{"compound": "plutonium trichloride", "space_group": "P63/m", "measured": "volume = 24.99 Å³/atom (diffraction)", "method": "r²SCAN", "average volume per atom [Å3/atom]": 25.3}
{"compound": "Li2GeSe3", "space_group": "Cc", "method": "GGA-PBEsol", "calculated smallest valence-to-conduction band gap at the same k-point [eV]": 1.695}
{"compound": "Ba3Lu2Se6", "space_group": "I4/mmm", "method": "r²SCAN", "hole effective mass (harmonic mean over directions) [m_0]": 0.564}
{"compound": "MgB2C2", "space_group": "Pnnm", "system": "+5.4% shear deformation between [010] and [001]", "method": "r2SCAN+D3(BJ)-ATM", "static relative permittivity": 12.0}
{"compound": "Al3GaInN5", "space_group": "Imm2", "system": "lattice fixed to that of Sc3GaInN5", "method": "r²SCAN", "average nearest-neighbor distance [angstrom]": 2.080, "average Al-site bond length (6 nearest neighbors) [angstrom]": 2.226}
{"compound": "Cd5HgSe3Te3", "space_group": "P3m1", "method": "PET-MAD-S 1.6+D3(BJ) (machine-learned potential)", "E_form [eV atom⁻¹]": -0.56}
{"compound": "RuB", "space_group": "P-6m2", "system": "+3.6% biaxial strain in the (11-20) plane, other dimensions held", "method": "r²SCAN", "remark": "without LO-TO splitting", "ω_max(Γ) [cm-1]": 477}
{"compound": "YTe2", "space_group": "P4/nmm", "method": "rev-vdW-DF2", "calculated bandgap energy [eV]": 0.00}
{"compound": "Rb2SrSnTe4", "space_group": "I-42m", "method": "GGA-PBEsol", "E_form [eV atom⁻¹]": -0.91}
{"compound": "Mg3PBr3", "space_group": "Pm-3m", "method": "r²SCAN", "static relative permittivity": 15.7}
{"compound": "scandium(III) selenide", "space_group": "C2/c", "measured": "Sc2Se3 (Fddd): band gap = 2.13 eV", "method": "PBEsol0", "calculated smallest valence-to-conduction band gap at the same k-point [eV]": 2.298}
{"compound": "GaAl3N4", "space_group": "R3m", "method": "PET-MAD-S 1.6 (machine-learned potential)", "average lattice thermal conductivity at 300 K [W/mK]": 129.1, "300 K lattice thermal conductivity (LTC) transverse to the c axis [W/mK]": 164.1, "κ_L,c(300 K) [W/mK]": 58.95, "mean phonon thermal conductivity κ_ph at 300 K, excluding phonon-isotope scattering [W/mK]": 134.8}